First-principles data

We ran r2SCAN+D3(BJ) on a 2D sheet of 2H-PbI2 (1-layer slab) and found that its cleavage energy is 0.17 J/m². When a neutral Ti-on-Ag antisite (TiAg) in TiAg2BaS4 in I222 (supercell size: 32 atoms, reference: pure elements) is calculated with r2SCAN meta-GGA, the formation energy is -0.71 eV. We ran DFT (PBE) on Ga3P2As (11-20) in P3m1 (film thickness 5.8 Å) and found that its electron affinity is 4.97 eV. We ran DFT (PBEsol) on Ga5As4Sb in Cm and found that its formation energy is -0.26 eV per atom. When ZnSiO3 (100) in C2/m (film thickness 11.8 Å) is calculated with HSE06@PBE, the calculated band gap is 3.06 eV. We ran LAK on Cd3ZnHfSrSb4 in Pm (remark: doubtful: it includes the strain energy of another functional's geometry) and found that its formation energy is -0.17 eV per atom. We ran DFT (PBE) on a (110)-oriented film of SnPd2Li (thickness: approx. 9 Å) (remark: doubtful) and found that its density of states within about 0.2 eV of the Fermi level is 0.341 states/eV per atom. We ran DFT (PBE) on Al3GaInAs5 (11-20) in R3m (film thickness 6.2 Å) and found that its ionization potential is 5.20 eV. When AlGaInAs3 in Imm2 is calculated with HSEsol, the calculated smallest direct gap is 1.242 eV. We ran DFT (PBE) on Au (111) in Im-3m (film thickness 9.4 Å) and found that its work function is 4.93 eV. Experiment gives Au (Fm-3m) a work function of 5.31 eV ((111) face). We ran DFT (PBEsol) on Ni6CoMn in P4/mmm and found that its density of states within about 0.4 eV of the Fermi level is 1.207 states/eV per atom, its spin polarisation near the Fermi level is -42.63 % and its largest spin moment on one atom is 3.101 μB. We ran DFT-LDA on WP2 (010) in Cmc21 (film thickness 16.7 Å) and found that its density of states within about 0.2 eV of the Fermi level is 0.327 states/eV per atom. We ran r2SCAN meta-GGA on Te incorporated on the As sublattice (TeAs) in Li3K3PAs in R3m (1-in-4 replacement) and found that its calculated widest gap near the Fermi level is 1.419 eV and its calculated gap between filled and empty levels is 0.000 eV. We ran DFT (PBEsol) on AgLaF4 in R-3m and found that its calculated widest gap near the Fermi level is 2.309 eV and its calculated gap between filled and empty levels is 2.309 eV. When a sheet of Mg4H2O5 in P-3m1 (2 layers) is calculated with PBE+D3(BJ), the cleavage energy is 0.75 J/m². When a 2D sheet of BiSbTe3 is calculated with HSE06@PBE, the electron affinity is 4.27 eV. We ran MACE-MPA-0 (machine-learned potential) on a neutral B-on-P antisite (BP) in B6P in R-3m (phosphorus-rich, 28 atoms/cell) and found that its formation energy is 1.95 eV. We ran DFT (PBEsol) on YBi3Se4 in Pm-3m and found that its density of states within about 0.4 eV of the Fermi level is 0.697 states/eV per atom. When SnGeSiN4 in P21/m is calculated with PET-OMat-S (machine-learned potential), the lowest optical phonon at the zone centre (negative if imaginary) is 91.08 cm⁻¹. We ran DFT (PBEsol) on NiIrGe2 in Pmn21 (remark: doubtful: it includes the strain energy of another functional's geometry) and found that its formation energy is -0.38 eV per atom. When MnP-type PtSi (100) (film thickness 11.2 Å) is calculated with DFT (PBEsol), the density of states within about 0.2 eV of the Fermi level is 0.282 states/eV per atom. When GeSiO4 (110) in I41md (film thickness 4.3 Å) is calculated with DFT (PBEsol), the surface energy is 1.09 J/m². We ran HSE06 hybrid DFT on a 2D sheet of Sb2Se3 in Pnma (1-layer slab) and found that its calculated band gap is 1.32 eV. Experiment gives bulk Sb2Se3 (Pnma) a band gap of 1.18 eV (298 K). When Na3Ag2Cl5 in Immm is calculated with DFT (PBEsol), the shear modulus (Hill average) is 12.89 GPa and the Young's modulus (Hill average) is 34.53 GPa. When a neutral Sn vacancy (VSn) in SnGeSi6 in R3m (supercell size: 32 atoms, reference: pure elements) is calculated with AM05 (remark: doubtful: it includes the strain energy of another functional's geometry), the formation energy is 3.15 eV. When Fe incorporated on the Co sublattice (Fe_Co) in CoVSi in F-43m (1-in-16 replacement) is calculated with DFT (PBE), the substitution energy is 0.82 eV. We ran DFT (PBEsol) on perovskite ZrBaS3 (100) in Pnma (film thickness 7.1 Å) and found that its surface energy is 0.54 J/m². When Al incorporated on the Si sublattice (AlSi) in Zr2HfSiO8 in I-4 (1-in-4 replacement) is calculated with r2SCAN meta-GGA (remark: doubtful: it includes the strain energy of another functional's geometry), the substitution energy is 2.14 eV. We ran revPBE on Si (111) (H-passivated thin film, t = 9.4 Å) and found that its ionization potential is 4.79 eV. When Sn incorporated on the As sublattice (SnAs) (next to 4 Ga) in Ga4AlAs5 in I-4 (1-in-15 replacement) is calculated with r2SCAN meta-GGA, the lattice constant a is 9.038 Å, the lattice constant c is 5.676 Å, the mean distance from the doped site to its 4 nearest neighbours is 2.576 Å and the change in volume per atom is 1.791 %. When a (010) film of GaAl2N3 (about 14 Å thick ({110} on the underlying cubic axes)) is calculated with DFT (PBEsol), the lattice constant a is 3.127 Å, the lattice constant b is 4.415 Å, the mean distance to the nearest neighbour is 1.873 Å and the height between the outermost atoms is 12.57 Å. When Sn2Cr (0001) in P6422 (film thickness 5.0 Å) is calculated with DFT-LDA, the density of states within about 0.2 eV of the Fermi level is 0.797 states/eV per atom, the spin polarisation near the Fermi level is -3.71 % and the largest spin moment on one atom is 3.402 μB.